Within PBE+U, Ni3NbLi4O8 (R-3m, #166) is found to have a cell volume per atom of 9.4 Å3/atom.
Within DFT (r2SCAN), ZrAl2PbO6 (I-42m, #121) (external pressure of 10 GPa) is found to have a theoretical E_gap of 2.02 eV.
H2SeO3 (P1, #1) (external pressure of 4 GPa) was studied in PBEsol+D3(BJ), where its mh* (harmonic average over directions) equals 1.843 mₑ.
Mg2Zn2TeSe3 (Fmm2) (+0.75% biaxial strain in the (001) plane) was studied in DFT-PBE, where its unit-cell parameter a equals 8.498 Å, its lattice parameter b equals 8.538 Å, its lattice constant c equals 11.89 Å, its ρ_calc equals 4.188 g/cm^3, its nearest-neighbor distance averaged over all atoms equals 2.554 Å and its shortest bond length from Zn to its first coordination sphere equals 2.505 Å.
Within revTPSS, CdHg2Zn2S5 (Imm2) is found to have an E_f of -0.42 eV per atom.
In6N5P (P3m1, #156) ((0001)-plane biaxial strain: -1.6%) was studied in DFT (r2SCAN), where its cell volume per atom equals 16.7 Å3/atom.
Within MACE-MPA-0 (machine-learned potential), alpha-GaN is found to have a G_VRH of 102.0 GPa, a modulus of elasticity (Hill average) of 251.1 GPa, a stiffness matrix element C11 of 309.8 GPa, a stiffness matrix element C12 of 102.9 GPa, a stiffness matrix element C13 of 56.22 GPa and a stiffness matrix element C33 of 346.5 GPa. Measurements on it find a shear modulus of 118 GPa, a Young's modulus of 323 GPa (single crystal, 298 K), a C11 of 390 GPa (wurtzite), a C12 of 145 GPa (wurtzite, single crystal, bulk), a C13 of 103.7 GPa (wurtzite, 0 K, antenna-transmission acoustic resonance) and a C33 of 398 GPa (wurtzite, single crystal, bulk).
A sheet of GeCrTe3 (+2% biaxial strain in its plane) was studied in DFT-PBE, where its magnetic moment equals 0.60 μ_B/atom.
Hf2ZrBC2 (P3m1) (+2% uniaxial strain along [0001]) was studied in DFT-PBE, where its cell volume per atom equals 13.3 Å3/atom.
A nanosheet of ScSbTe3 was studied in WC, where its mh* (harmonic average over directions) equals 0.307 mₑ.
Within rigid-ion Morse (force field), Zn5MgO6 (P3m1, #156) ((10-10)-plane biaxial strain: +0.8%) is found to have a cell volume per atom of 11.8 Å3/atom.
Within DFT-PBEsol, AlGa2ScN4 (P-42m, #111) is found to have a cell volume per atom of 11.8 Å3/atom.